Computed values

| crystal | symmetry | case | theory | volume [Å³/atom] | lab value |
|---|---|---|---|---|---|
| Ag8CuNi | Cmmm | -1.5% biaxial strain in the (001) plane | DFT (PBEsol) | 15 | - |
| Cs2KCoH6 | Fm-3m, #225 | - | HSE06 hybrid DFT | 16 | - |
| Ba2LaNbO6 | C2/m, #12 | -2% uniaxial deformation along [100] | DFT (PBEsol) | 16 | unstrained Ba2LaNbO6 (C2/m): volume 15.61 Å³/atom (300 K, diffraction) |
| moganite (silicon dioxide) | - | - | r2SCAN meta-GGA | 13 | volume 12.67 Å³/atom (298 K, diffraction) |